Computed values

Ir2ZnB2 (space group I4/mmm), (1 0 1) facet; DFT-PBE; work function Φ: 4.69 eV
CsCl-type ScRu, (1 1 1) facet; DFT-PBE; work function Φ: 3.84 eV
CaAc3 (space group Pm-3m), (1 1 0) facet; DFT-PBE; work function Φ: 2.81 eV
Ba5NiPd3Cu (space group Cmc2_1), (0 1 0) facet, non-spin-polarized; DFT-r2SCAN; work function Φ: 1.96 eV
NiAs-type ScTe (space group P6_3/mmc), (20-21) facet; r²SCAN+rVV10; work function Φ: 3.20 eV
Hf2N (space group P-3m1), (01-11) facet; DFT-r2SCAN; work function Φ: 3.95 eV
BaAu (space group Pnma), (1 1 0) facet; DFT-PBE; work function Φ: 2.48 eV
ScZr3 (space group I4/mmm), (1 0 0) facet; DFT-PBE; work function Φ: 3.60 eV
IrBe (space group Pm-3m), (2 1 0) facet; DFT-PBE; work function Φ: 4.85 eV
Th2VN3 (space group Immm), (0 0 1) facet; DFT-r2SCAN; work function Φ: 1.89 eV
AcGaSi (space group P-6m2), (11-20) surface; DFT-r2SCAN; work function Φ: 3.51 eV
SrPtP (space group P213), (100) surface; DFT-r2SCAN; work function Φ: 3.48 eV
Yb2Th3 (space group P-3m1), (0001) facet; r²SCAN+rVV10; work function Φ: 3.12 eV
BaSn2H (space group P3m1), (11-20) facet; r²SCAN+rVV10; work function Φ: 3.49 eV
CsNaPd4As4 (space group Amm2), (1 0 0) facet; DFT-r2SCAN; work function Φ: 0.84 eV
Ba2NiSi (space group P-6m2), (11-20) surface; DFT-r2SCAN; work function Φ: 2.26 eV
B2 MgPd, (1 1 0) facet; DFT-PBE; work function Φ: 4.08 eV
SmPtGe (space group Pnma), (100) surface; DFT-r2SCAN; work function Φ: 2.40 eV
Ba2Pd3Tl (space group R-3m), (11-20) surface; DFT-r2SCAN; work function Φ: 2.66 eV
CaBeSi (space group P6_3/mmc), (10-10) facet; DFT-r2SCAN; work function Φ: 3.52 eV
La2Tl (space group I4/mmm), (110) surface; DFT-PBE; work function Φ: 3.34 eV
fcc Sc, (1 0 0) facet; DFT-PBE; work function Φ: 2.89 eV [experimental value: Sc (P63/mmc): work function 3.5 eV]
ScZrOs2 (space group Fm-3m), (311) surface; DFT-r2SCAN; work function Φ: 3.44 eV
Li2Lu2Cu2P3 (space group P-3m1), (0001) facet; DFT-r2SCAN; work function Φ: 1.57 eV
Th3CN2 (space group Immm), (0 1 0) facet; DFT-PBE; work function Φ: 2.55 eV
CsCu2S2 (space group I4/mmm), (0 0 1) facet; DFT-PBE; work function Φ: 1.62 eV
HfMoS (space group P4/nmm), (0 0 1) facet; r²SCAN+rVV10; work function Φ: 3.65 eV
cubic perovskite BaMoO3 (space group Pm-3m), (110) surface; DFT-r2SCAN; work function Φ: 3.58 eV
NiSe2 (space group P-3m1), (0 0 1) facet, non-spin-polarized; r²SCAN+rVV10; work function Φ: 5.26 eV
B19 MoPt, (1 0 0) facet; DFT-PBE; work function Φ: 5.05 eV
BaAuBi (space group F-43m), (100) surface; DFT-r2SCAN; work function Φ: 3.25 eV
KNdBe4P4 (space group P-3m1), (01-12) surface; DFT-r2SCAN; work function Φ: 3.74 eV